{"formula": "monoclinic ordered Sn0.5Ge0.5", "sg": "C2/m, No. 12", "case": "+3% equibiaxial strain in (010)", "xc": "GFN1-xTB (tight binding)", "remark": "doubtful: it relaxed to a cell whose proportions differ from the given one's by over 8%", "average volume per atom [Å³/atom]": 20.9}
{"formula": "orthorhombic ordered HgS0.5Se0.5", "sg": "Pmn2_1, No. 31", "xc": "PET-OMat-S (machine-learned potential)", "average volume per atom [Å³/atom]": 28.9}
{"formula": "monoclinic SnTi2Pb3O9", "sg": "Cm, No. 8", "xc": "r²SCAN", "average volume per atom [Å³/atom]": 13.0}
{"formula": "TaSbO5", "sg": "I4mm", "xc": "PET-MAD-S 1.6 (machine-learned potential)", "average volume per atom [Å³/atom]": 18.3}
{"formula": "monoclinic Al2RhRu", "sg": "Pm, No. 6", "xc": "PBEsol", "average volume per atom [Å³/atom]": 13.1}
{"formula": "cubic Si4Ge3C", "sg": "P-43m, No. 215", "case": "+1.5% equibiaxial strain in (001)", "xc": "r²SCAN+rVV10", "average volume per atom [Å³/atom]": 18.2}
{"formula": "Cr3AgN", "sg": "P-4m2", "xc": "PBE", "average volume per atom [Å³/atom]": 12.6}
{"formula": "orthorhombic NbScLa2O7", "sg": "Ama2, No. 40", "xc": "MACE-MPA-0 (machine-learned potential)", "average volume per atom [Å³/atom]": 14.2}
{"formula": "orthorhombic ordered Sn0.5Ge0.5S", "sg": "Pmn2_1, No. 31", "xc": "vdW-DF-C09", "average volume per atom [Å³/atom]": 21.9}
{"formula": "orthorhombic W3NbS8", "sg": "Imm2, No. 44", "case": "-2% equibiaxial strain in (010)", "xc": "r²SCAN+D3(BJ)", "average volume per atom [Å³/atom]": 17.6}
{"formula": "trigonal CuNa2Br3", "sg": "P-3m1, No. 164", "xc": "PBEsol", "average volume per atom [Å³/atom]": 23.0}
{"formula": "rhombohedral ordered Sc0.5Ga0.5N", "sg": "R-3m, No. 166", "xc": "AM05", "average volume per atom [Å³/atom]": 10.3}
{"formula": "cubic ordered Ga0.25Al0.75N", "sg": "P-43m, No. 215", "xc": "LDA", "average volume per atom [Å³/atom]": 10.5}
{"formula": "Zr4Ti2NbN7", "sg": "R-3m", "case": "+1% biaxial strain in the (0001) plane", "xc": "PBE", "average volume per atom [Å³/atom]": 11.3}
{"formula": "Co4HfZrSi4", "sg": "Cmmm", "xc": "PBEsol", "average volume per atom [Å³/atom]": 13.1}
{"formula": "rhombohedral ordered Mg0.4Zn0.6O", "sg": "R-3m, No. 166", "case": "under uniaxial strain of -1% in the [11-20] direction", "xc": "PBE", "average volume per atom [Å³/atom]": 9.9}
{"formula": "tetragonal WTeO6", "sg": "P4/mmm, No. 123", "case": "at 5 GPa", "xc": "SevenNet-0 (machine-learned potential)", "average volume per atom [Å³/atom]": 13.8}
{"formula": "trigonal MnCo10Fe3", "sg": "P3m1, No. 156", "xc": "PET-OMat-S (machine-learned potential)", "average volume per atom [Å³/atom]": 10.7}
{"formula": "CaMg2", "sg": "I4/mmm", "xc": "PET-OMAD-S (machine-learned potential)", "average volume per atom [Å³/atom]": 27.5, "experimental value": "CaMg2 (P63/mmc): volume 28.74 Å³/atom (293 K, diffraction)"}
{"formula": "Li2Ag4O3", "sg": "P-3m1", "case": "at 6 GPa", "xc": "SevenNet-0 (machine-learned potential)", "average volume per atom [Å³/atom]": 12.7}
{"formula": "marcasite FeTe2", "sg": "Pnnm, No. 58", "xc": "rev-vdW-DF2", "average volume per atom [Å³/atom]": 21.1, "experimental value": "volume 21.44 Å³/atom (diffraction)"}
{"formula": "orthorhombic InCuAgNi", "sg": "Pmmm, No. 47", "xc": "AM05", "average volume per atom [Å³/atom]": 14.5}
{"formula": "Cs2Tl2I3Cl3", "sg": "R3m", "xc": "SevenNet-l3i5 (machine-learned potential)", "average volume per atom [Å³/atom]": 43.2}
{"formula": "orthorhombic VTiGe4", "sg": "F222, No. 22", "case": "under uniaxial strain of +1% in the [010] direction", "xc": "PET-OMat-S (machine-learned potential)", "average volume per atom [Å³/atom]": 15.6}
{"formula": "stannite SnZnCu2Se4", "case": "+0.75% equibiaxial strain in (100)", "xc": "PBE+D3", "average volume per atom [Å³/atom]": 23.5, "experimental value": "unstrained SnZnCu2Se4 (I-42m): volume 22.93 Å³/atom (diffraction)"}
{"formula": "mackinawite (FeS)", "sg": "P4/nmm", "xc": "r²SCAN+rVV10", "average volume per atom [Å³/atom]": 15.8, "experimental value": "volume 17.03 Å³/atom (298 K, diffraction)"}
{"formula": "FeB-type TiB", "xc": "PBEsol", "average volume per atom [Å³/atom]": 10.4, "experimental value": "volume 10.67 Å³/atom (diffraction)"}
{"formula": "cinnabar-type HgSe", "case": "+3% equibiaxial strain in (10-10)", "xc": "MACE-MPA-0 (machine-learned potential)", "average volume per atom [Å³/atom]": 29.6, "experimental value": "unstrained HgSe (F-43m): volume 28.07 Å³/atom (diffraction)"}
{"formula": "tetragonal PNbS4", "sg": "I-4, No. 82", "case": "+1% equibiaxial strain in (001)", "xc": "r²SCAN", "average volume per atom [Å³/atom]": 26.1}
{"formula": "orthorhombic W2Ti", "sg": "Cmmm, No. 65", "case": "-1.5% equibiaxial strain in (001)", "xc": "revPBE", "average volume per atom [Å³/atom]": 16.1}
{"formula": "tetragonal NbAlSr2O6", "sg": "P4/mmm, No. 123", "xc": "rSCAN", "average volume per atom [Å³/atom]": 12.2}
{"formula": "orthorhombic In3P2As", "sg": "Imm2, No. 44", "xc": "GFN1-xTB (tight binding)", "average volume per atom [Å³/atom]": 27.0}